Compound	Space group	Theory	Remark	Result	experimental value
Cd<sub>4</sub>SbAs<sub>3</sub>Br<sub>4</sub>	Cm	HSE06+D3(BJ)	doubtful: it relaxed to a cell whose proportions differ from the given one's by over 8%	harmonic mean of the directional hole effective masses 0.913 m_e	-
Cs<sub>3</sub>GaF<sub>6</sub>	P-1	WC	doubtful	harmonic mean of the directional hole effective masses 4.259 m_e	-
Sr<sub>2</sub>P<sub>2</sub>O<sub>2</sub>S<sub>3</sub>	C2/m	TASK	-	harmonic mean of the directional hole effective masses 0.355 m_e	-
CsScSe<sub>2</sub>	P-3m1	DFT-LDA	-	harmonic mean of the directional hole effective masses 0.360 m_e	-
Ba<sub>2</sub>PbGeO<sub>6</sub>	P2<sub>1</sub>	HSE06 hybrid DFT	doubtful	harmonic mean of the directional hole effective masses 3.857 m_e	-
K<sub>2</sub>CaCdP<sub>2</sub>	P-4m2	SCAN+rVV10	doubtful	harmonic mean of the directional hole effective masses 0.913 m_e	-
KNa2AuSe2	Pnnm	r2SCAN meta-GGA	doubtful	harmonic mean of the directional hole effective masses 1.314 m_e	-
CsCdSb	P6<sub>3</sub>/mmc	r2SCAN meta-GGA	-	harmonic mean of the directional hole effective masses 0.067 m_e	-
ScIn<sub>2</sub>YN<sub>4</sub>	R3m	DFT-LDA	-	harmonic mean of the directional hole effective masses 0.413 m_e	-
BaCaAuSb	F-43m	WC	-	harmonic mean of the directional hole effective masses 0.215 m_e; G<sub>H</sub> 14.37 GPa; Young's modulus (Voigt–Reuss–Hill average) 38.79 GPa; elastic constant C<sub>11</sub> 80.26 GPa; elastic constant C<sub>12</sub> 24.33 GPa	-
Cd<sub>4</sub>SrO<sub>5</sub>	I4/m	DFT (PBEsol)	-	harmonic mean of the directional hole effective masses 1.192 m_e; G<sub>H</sub> 52.36 GPa; Young's modulus (Voigt–Reuss–Hill average) 138.3 GPa; elastic constant C<sub>11</sub> 208.9 GPa; elastic constant C<sub>12</sub> 102.9 GPa	-
Y<sub>2</sub>CS	R3m	DFT (PBEsol)	doubtful: the gap is so narrow that the bands may be inverted	harmonic mean of the directional hole effective masses 0.198 m_e	-
Cs4AgAuPAs	Cm	optB88-vdW	-	harmonic mean of the directional hole effective masses 0.957 m_e	-
CdTe	-	DFT (PBEsol)	-	harmonic mean of the directional hole effective masses 0.133 m_e; G<sub>H</sub> 14.10 GPa; Young's modulus (Voigt–Reuss–Hill average) 38.03 GPa; elastic constant C<sub>11</sub> 53.23 GPa; elastic constant C<sub>12</sub> 36.08 GPa; elastic constant C<sub>44</sub> 19.68 GPa	hole mass = 0.66 m_e (zincblende), shear modulus = 13.9 GPa (polycrystal), Young's modulus = 37 GPa (zincblende), C11 = 53.8 GPa (single crystal, 300 K), C12 = 36.8 GPa (298 K), C44 = 20.44 GPa (single crystal, 293 K, ultrasonic)
InPO<sub>4</sub>	I4<sub>1</sub>/amd	r2SCAN meta-GGA	-	harmonic mean of the directional hole effective masses 4.296 m_e; G<sub>H</sub> 68.33 GPa; Young's modulus (Voigt–Reuss–Hill average) 179.9 GPa; elastic constant C<sub>11</sub> 262.7 GPa; elastic constant C<sub>12</sub> 44.02 GPa; elastic constant C<sub>13</sub> 133.8 GPa	-
Zr<sub>2</sub>Pt<sub>2</sub>GePb	R3m	r2SCAN meta-GGA	-	harmonic mean of the directional hole effective masses 0.370 m_e	-
Zn<sub>2</sub>InPN<sub>4</sub>	I-4	DFT (PBEsol)	doubtful	harmonic mean of the directional hole effective masses 0.956 m_e	-
Be<sub>2</sub>SSe	I-42d	DFT (PBEsol)	-	harmonic mean of the directional hole effective masses 0.531 m_e; G<sub>H</sub> 59.56 GPa; Young's modulus (Voigt–Reuss–Hill average) 145.7 GPa; elastic constant C<sub>11</sub> 144.3 GPa; elastic constant C<sub>12</sub> 58.88 GPa	-
CsLiHfF<sub>6</sub>	P312	r2SCAN meta-GGA	-	harmonic mean of the directional hole effective masses 2.364 m_e	-
Al<sub>2</sub>Si<sub>2</sub>O<sub>7</sub>	C2/m	mBJ	doubtful	harmonic mean of the directional hole effective masses 3.056 m_e	-
Rb2PdCdHgCl8	Cm	WC	-	harmonic mean of the directional hole effective masses 2.832 m_e	-
Sr<sub>2</sub>AsCl	R-3m	PBEsol+D3	-	harmonic mean of the directional hole effective masses 0.547 m_e; G<sub>H</sub> 20.62 GPa; Young's modulus (Voigt–Reuss–Hill average) 51.16 GPa; elastic constant C<sub>11</sub> 68.39 GPa; elastic constant C<sub>12</sub> 20.37 GPa	-
RbCsY<sub>2</sub>Se<sub>4</sub>	P-6m2	DFT (PBEsol)	-	harmonic mean of the directional hole effective masses 0.546 m_e; G<sub>H</sub> 23.23 GPa; Young's modulus (Voigt–Reuss–Hill average) 58.07 GPa; elastic constant C<sub>11</sub> 68.31 GPa; elastic constant C<sub>12</sub> 24.01 GPa	-
CsLiTiF6	P312	r2SCAN meta-GGA	-	harmonic mean of the directional hole effective masses 2.419 m_e	-
LiN<sub>3</sub>	R-3m	r2SCAN meta-GGA	doubtful	harmonic mean of the directional hole effective masses 2.023 m_e	-
MgCdSn<sub>2</sub>O<sub>6</sub>	Pm	r2SCAN meta-GGA	doubtful	harmonic mean of the directional hole effective masses 1.679 m_e	-
KTl<sub>2</sub>TaSe<sub>4</sub>	I-42m	DFT (PBEsol)	-	harmonic mean of the directional hole effective masses 0.516 m_e; G<sub>H</sub> 5.41 GPa; Young's modulus (Voigt–Reuss–Hill average) 14.95 GPa; elastic constant C<sub>11</sub> 52.92 GPa; elastic constant C<sub>12</sub> 9.59 GPa; elastic constant C<sub>13</sub> 9.06 GPa	-
Mg2AgInTe4	I-42m	LMBJ	-	harmonic mean of the directional hole effective masses 0.428 m_e	-
Li2Al2SeS3	C2	r2SCAN meta-GGA	doubtful	harmonic mean of the directional hole effective masses 0.769 m_e	-
CsBiS<sub>2</sub>	R3m	DFT-LDA	-	harmonic mean of the directional hole effective masses 1.319 m_e	-
Ca<sub>2</sub>Bi<sub>2</sub>AlBO<sub>8</sub>	Cm	PBEsol+D3	doubtful	harmonic mean of the directional hole effective masses 1.499 m_e	-
SrAl<sub>2</sub>C<sub>2</sub>	P-3m1	AK13	-	harmonic mean of the directional hole effective masses 0.516 m_e	-